First-principles data

PBEsol run on TaTi3Si4 in Pmmm, W substituting for Ti (site 2 of 3), 1 in 12 finished: density of states within about 0.4 eV of the Fermi level = 0.577 states/eV per atom
PBE run on monoclinic indium gallium arsenide (In₅GaAs₆) in Cm, (0 1 0) face, 13.0 Å slab finished: electron affinity = 4.34 eV
SevenNet-0 (machine-learned potential) run on rhombohedral intermetallic Fe₃Cu₃Al₂ in R3̄m finished: bulk modulus = 133 GPa
HSE06 run on rhombohedral sodium bismuth titanium oxide (NaBiTi₂O₆) in R3, Ti-site Nb (Nb_Ti) (6-fold site), 25% Nb substitution finished: calculated widest gap near the Fermi level = 3.420 eV, calculated gap between filled and empty levels = 0.000 eV, largest spin moment on one atom = 0.234 μB; vs lab value: undoped NaBiTi2O6 (alloy, R3c): band gap = 3.26 eV (diffuse reflectance)
rev-vdW-DF2 run on rhombohedral Ge1 Sb2 Se2 Te2 in R3m, Te-site Bi (Bi_Te) (next to 3 Sb), 1 out of 8 finished: lattice constant a = 4.152 Å, lattice constant c = 39.91 Å, mean distance from the doped site to its 3 nearest neighbours = 3.010 Å, change in volume per atom = -0.547 %
PBEsol+D3 run on MgSn5O6 in Pmm2, sheet, 1 layer (remark: doubtful) finished: ionization energy = 5.28 eV
AM05 run on rhombohedral B1 C1 Zr2 in R3̄m finished: formation energy = -0.71 eV per atom
SevenNet-0 (machine-learned potential) run on triclinic Pb7 S5 Te2 in P1̄, Pb-site Li (Li_Pb) (next to 5 S and 1 Te), 1 out of 14 finished: substitution energy = -0.88 eV
PBEsol run on orthorhombic hafnium titanium nitride (HfTiN) in Cmmm, (1 0 0) face, 13.9 Å slab finished: work function = 3.64 eV
PBE run on trigonal Al4 As2 P1 Sb1 in P3m1 finished: electron effective mass = 0.17 electron masses
PBE run on tetragonal F1 Te1 Y1 (1 0 0) surface in P4/nmm, 8.1 Å slab finished: surface energy = 0.30 J/m²
PBE0@PBE run on As1 Cl3 I3 Sb1, sheet (remark: doubtful) finished: electron affinity = 3.30 eV
PBE run on trigonal intermetallic NiCoPd (112̄0) surface in P3m1, 3.9 Å slab finished: surface energy = 1.85 J/m²
PBE run on Ge2SiN4 in I-42d, Sb substituting for Ge, 1 in 8 finished: lattice constant a = 6.895 Å, lattice constant c = 6.686 Å, mean distance from the doped site to its 4 nearest neighbours = 2.100 Å, change in volume per atom = 3.626 %
PW91 run on theta-Al₂Cu (1 0 0) surface, 5.9 Å slab (remark: doubtful: it includes the strain energy of another functional's geometry) finished: surface energy = 1.19 J/m²
PBE run on tetragonal intermetallic AgSn₂ in I4/mmm finished: formation energy = 0.08 eV per atom